tetragonal niobium monoarsenide (NbAs) (I4_1md, no. 109), +2.4% equibiaxial strain in (100) / SOGGA11 / calculated VBM–CBM gap: 0.00 eV; vs measured: unstrained NbAs (I41md): band gap 0 eV (metallic, no gap)
L12 MnPt3, +1.6% equibiaxial strain in (110) / r2SCAN meta-GGA / calculated VBM–CBM gap: 0.00 eV
cubic Nb4Rh4Sn3Sb (P-43m, no. 215), (111) biaxial strain, ε_∥ = +1%, ε_⊥ = 0 / DFT-LDA / electronic DOS in a window of about ±0.4 eV centered on the Fermi energy: 0.909 states/eV per atom
tetragonal tin(IV) sulfide (SnS2) (P4_2/nmc, no. 137) / DD-RSH-CAM / calculated VBM–CBM gap: 2.42 eV; vs measured: SnS2 (phase not stated): band gap 2.18 eV (bulk)
trigonal SnB2O3Cl2 (P31m, no. 157) / r2SCAN+rVV10 (remark: without LO-TO splitting) / highest-frequency Γ mode without LO–TO splitting: 960 1/cm
perovskite MgGeO3 (Pnma) / r2SCAN+rVV10 / average electron effective mass: 0.40 m0
tetragonal Fe2Ni3Ag (P4/mmm, no. 123) / r2SCAN meta-GGA (remark: doubtful: it relaxed to a cell whose proportions differ from the given one's by over 8%) / bulk modulus B_0: 161 GPa
rhombohedral GdScO2 (R-3m, no. 166), under an applied pressure of 12 GPa / LDA+U+SOC / total magnetic moment per atom: 1.74 μB/atom
tetragonal Mn4Ru2Al3Ga3 (I4/mmm, no. 139) / optB88-vdW (remark: doubtful: it includes the strain energy of another functional's geometry) / energy of mixing ΔE_mix (reference states: Mn2RuAl3 and Mn2RuGa3, both in space group P4/mmm): -1.067 meV atom⁻¹
rhombohedral CdZn3SiO6 (R3m, no. 160) / r2SCAN+D3(BJ) / calculated E_g (direct): 0.787 eV
orthorhombic Ca2AlNO2 (Cmc2_1, no. 36) / HSE06 hybrid DFT / E_f: -2.36 eV/atom
La2Ni3Ge (P-6m2) / DFT (PBEsol) / volume: 19.4 Å^3/atom
tetragonal BaCu2O4 (I4_1/a, no. 88) / PET-OMat-S (machine-learned potential) / second-order elastic constant C44: 30.40 GPa / Poisson's ratio (Hill): 0.362 / polycrystalline longitudinal sound velocity: 5.059 km/s / S-wave velocity of the polycrystalline material: 2.350 km/s / θ_D from elastic constants: 328.8 K
chalcopyrite silver aluminium telluride, +0.8% strain applied along the [110] axis / r2SCAN+SOC / calculated VBM–CBM gap: 1.52 eV; vs measured: unstrained AgAlTe2 (chalcopyrite, I-42d): band gap 2.27 eV (direct)
CsPbIrH6 (P3m1) / DFT-LDA / E_f: -0.36 eV/atom
Ca4Co (Pm-3m) / DFT (PBEsol) / electronic DOS in a window of about ±0.2 eV centered on the Fermi energy: 0.833 states/eV per atom / VRH shear modulus G: 16.13 GPa / Hill-averaged Young's modulus: 40.37 GPa / second-order elastic constant C11: 53.65 GPa / second-order elastic constant C12: 13.72 GPa / second-order elastic constant C44: 13.99 GPa
AgCu2SiS4 (I-42m) / HSEsol+SOC / calculated VBM–CBM gap: 0.00 eV
orthorhombic W2RuPt3Ni2 (Fmmm, no. 69) / PET-OMat-S (machine-learned potential) / θ_D from elastic constants: 334.4 K
tetragonal Pd5AuCu2 (I4/mmm, no. 139) / MACE-MPA-0 (machine-learned potential) / volume: 15.0 Å^3/atom
rhombohedral Na2CaGeCl6 (R3, no. 146), (0001) biaxial strain, ε_∥ = -2.25%, ε_⊥ = 0 / r2SCAN meta-GGA / mean nearest-neighbour distance: 2.666 Å / d_min(Cl–first shell): 2.638 Å / longest Cl bond length in the first coordination shell: 2.811 Å
rhombohedral SrCaSSe (R3m, no. 160) / AFQMC / cohesive energy: 4.648 eV/atom
MgCo4Te2Se3 (P1) / PET-OMat-S (machine-learned potential) / bulk modulus B_0: 52 GPa
tetragonal cesium tin triiodide (CsSnI3) (I4/mcm, no. 140) / DFT-LDA (remark: without LO-TO splitting) / highest-frequency Γ mode without LO–TO splitting: 119 1/cm
monoclinic MnRh2 (C2/m, no. 12), using the MnPd2 cell parameters / DFT (PBEsol) / total magnetic moment per atom: 1.05 μB/atom